Computed values

1. LiO₂Sc (space group R3̄m, rhombohedral): B3LYP V/N 12.6 A^3/atom
2. Y2AlInN4 (space group Cmmm): GGA-PBEsol V/N 12.8 A^3/atom
3. KAgPtF6 (space group P312): PET-MAD-S 1.6 (machine-learned potential) V/N 18.0 A^3/atom
4. BaAu2Pb2 (space group P21/m): PET-OMat-S (machine-learned potential) V/N 29.5 A^3/atom
5. CoCu₃Sc₄ (space group Pmm2, orthorhombic): GGA-PBEsol V/N 16.7 A^3/atom
6. PbCd2Te3 (space group P3m1): GGA-PBEsol V/N 37.7 A^3/atom
7. C₁₂H₁₄N₄O₆Zn (space group P1̄, triclinic): r2SCAN+D3(BJ) V/N 9.3 A^3/atom; vs expt.: volume 9.92 Å³/atom (293 K, diffraction)
8. purple plague (AuAl2) (space group Fm-3m), -2% uniaxial strain along [110]: EAM (force field) V/N 20.0 A^3/atom; vs expt.: unstrained AuAl2 (Fm-3m): volume 18.00 Å³/atom (diffraction)
9. BaNbP₂ (space group R3̄m, rhombohedral): PET-OMat-S (machine-learned potential) V/N 22.8 A^3/atom
10. CCrN₂W₂ (space group I4/mmm, tetragonal): PET-OMat-S (machine-learned potential) V/N 9.9 A^3/atom
11. As₈Ga₃In₅ (space group C2/m, monoclinic): GGA-PBEsol V/N 21.1 A^3/atom
12. IrRu₃W₄ (space group Fmm2, orthorhombic): r²SCAN V/N 14.8 A^3/atom
13. PtS₃Se₃Sn₂ (space group P3m1, trigonal), at 3 GPa: rev-vdW-DF2 V/N 21.2 A^3/atom
14. C₃GeSi₂ (space group Cm, monoclinic), +0.8% biaxial strain in the (100) plane: PET-MAD-S 1.6 (machine-learned potential) V/N 11.0 A^3/atom
15. Ge₂Mg₂PSb₃ (space group C2, monoclinic): GGA-PBEsol V/N 28.5 A^3/atom
16. AgMoNb₂Ru₄ (space group P4/mmm, tetragonal), -3% biaxial strain in the (001) plane: rMS-RPBEl V/N 15.2 A^3/atom
17. Cu₂S₂Se₂TiZn (space group P1, triclinic): GGA-PBEsol V/N 19.9 A^3/atom
18. CGe₆PbSi₆ (space group R3m, rhombohedral): MACE-MPA-0 (machine-learned potential) V/N 21.3 A^3/atom
19. Zr2TiS6 (space group P-31m): LDA V/N 19.8 A^3/atom
20. BaBrLaO₂ (space group I4mm, tetragonal): r²SCAN V/N 24.1 A^3/atom
21. Ru₇V₆ (space group R3̄m, rhombohedral), +1.5% uniaxial strain along [0001]: GGA-PBEsol V/N 13.2 A^3/atom
22. InAlO2 (space group Cm): MACE-MPA-0 (machine-learned potential) V/N 18.1 A^3/atom
23. CdMgO₂ (space group P4/mmm, tetragonal): r²SCAN V/N 11.6 A^3/atom
24. CaAgBi (space group P63/mmc): SevenNet-0 (machine-learned potential) (remark: doubtful: it relaxed to a cell whose proportions differ from the given one's by over 8%) V/N 27.2 A^3/atom